LaRhF6 (#148) / r²SCAN (remark: has imaginary modes; without LO-TO splitting) / maximum zone-center phonon frequency (no LO-TO splitting): 576 cm-1
Tb5NiPb3 (#193) / r²SCAN (remark: has imaginary modes; without LO-TO splitting) / maximum zone-center phonon frequency (no LO-TO splitting): 151 cm-1
BaGa2GeO6 (#15) / r²SCAN (remark: has imaginary modes; without LO-TO splitting) / maximum zone-center phonon frequency (no LO-TO splitting): 896 cm-1
sodium yttrium double sulfate (#11) / r²SCAN (remark: without LO-TO splitting) / maximum zone-center phonon frequency (no LO-TO splitting): 1288 cm-1
K6Pb2O5 (#2) / r²SCAN (remark: without LO-TO splitting) / maximum zone-center phonon frequency (no LO-TO splitting): 501 cm-1
Pd3In (Pm-3m) / r²SCAN (remark: without LO-TO splitting) / maximum zone-center phonon frequency (no LO-TO splitting): 196 cm-1
Sc2Al (P63/mmc) / r²SCAN (remark: without LO-TO splitting) / maximum zone-center phonon frequency (no LO-TO splitting): 307 cm-1
YNbO2(TeO3)2 (#64) / r²SCAN (remark: has imaginary modes; without LO-TO splitting) / maximum zone-center phonon frequency (no LO-TO splitting): 939 cm-1
TeSO4 (Ima2) / r²SCAN (remark: has imaginary modes; without LO-TO splitting) / maximum zone-center phonon frequency (no LO-TO splitting): 966 cm-1
Ba3SnGe2O8 (#164) / r²SCAN (remark: has imaginary modes; without LO-TO splitting) / maximum zone-center phonon frequency (no LO-TO splitting): 804 cm-1
FeB-type YNi (#62) / r²SCAN (remark: without LO-TO splitting) / maximum zone-center phonon frequency (no LO-TO splitting): 185 cm-1
calcium titanosilicate (#15) / r²SCAN (remark: without LO-TO splitting) / maximum zone-center phonon frequency (no LO-TO splitting): 989 cm-1
FrLuMo2O8 (P-3m1) / r2SCAN+U (remark: without LO-TO splitting) / maximum zone-center phonon frequency (no LO-TO splitting): 975 cm-1
C4H14F2N2O10P2U2 (#2) / r2SCAN+rVV10 (remark: without LO-TO splitting) / maximum zone-center phonon frequency (no LO-TO splitting): 3292 cm-1
BaNi(PO4)2 (#147) / r2SCAN+U (remark: without LO-TO splitting) / maximum zone-center phonon frequency (no LO-TO splitting): 1091 cm-1
YbCd (#221) / r²SCAN (remark: without LO-TO splitting) / maximum zone-center phonon frequency (no LO-TO splitting): 107 cm-1
magnesium monosulfide (#186) / r²SCAN (remark: without LO-TO splitting) / maximum zone-center phonon frequency (no LO-TO splitting): 419 cm-1; vs experimental value: MgS (Fm-3m): highest zone-centre phonon 240 cm⁻¹ (infrared spectroscopy)
α-trilithium nitride / r²SCAN (remark: has imaginary modes; without LO-TO splitting) / maximum zone-center phonon frequency (no LO-TO splitting): 682 cm-1
ordered Mg0.2Cd0.8Te (#119) / r2SCAN+rVV10 (remark: without LO-TO splitting) / maximum zone-center phonon frequency (no LO-TO splitting): 271 cm-1
K2BeO2 (#14) / r²SCAN (remark: without LO-TO splitting) / maximum zone-center phonon frequency (no LO-TO splitting): 1182 cm-1
K2NaCo(CN)6 (#14) / r²SCAN (remark: without LO-TO splitting) / maximum zone-center phonon frequency (no LO-TO splitting): 2213 cm-1
Cu2CdSiS4 (#31) / r²SCAN (remark: without LO-TO splitting) / maximum zone-center phonon frequency (no LO-TO splitting): 518 cm-1
BaZn2Si2O7 (#63) / r²SCAN (remark: without LO-TO splitting) / maximum zone-center phonon frequency (no LO-TO splitting): 1028 cm-1
C8H4O4Sn (#5) / r2SCAN+rVV10 (remark: without LO-TO splitting) / maximum zone-center phonon frequency (no LO-TO splitting): 3208 cm-1
(NH4)2SrFe(CN)6 (#14) / r2SCAN+rVV10 (remark: without LO-TO splitting) / maximum zone-center phonon frequency (no LO-TO splitting): 3371 cm-1
In4AsP3 (Amm2) / r2SCAN+rVV10 (remark: without LO-TO splitting) / maximum zone-center phonon frequency (no LO-TO splitting): 326 cm-1
LaCuO3 (Pbcm) / r²SCAN (remark: without LO-TO splitting) / maximum zone-center phonon frequency (no LO-TO splitting): 675 cm-1
K3Cr(OH)6 (#167) / r2SCAN+U (remark: has imaginary modes; without LO-TO splitting) / maximum zone-center phonon frequency (no LO-TO splitting): 3789 cm-1
Sb2Te3 (P-3m1) / r2SCAN+rVV10 (remark: without LO-TO splitting) / maximum zone-center phonon frequency (no LO-TO splitting): 174 cm-1; vs experimental value: Sb2Te3 (rhombohedral, R-3m): highest zone-centre phonon 165 cm⁻¹ (Raman spectroscopy)
Sc3GeN (P4/mbm) / r²SCAN (remark: without LO-TO splitting) / maximum zone-center phonon frequency (no LO-TO splitting): 504 cm-1
CuNiF4 (P21/c) / r2SCAN+U (remark: without LO-TO splitting) / maximum zone-center phonon frequency (no LO-TO splitting): 547 cm-1
Ba2ZnHfS5 (#36) / r2SCAN+rVV10 (remark: without LO-TO splitting) / maximum zone-center phonon frequency (no LO-TO splitting): 348 cm-1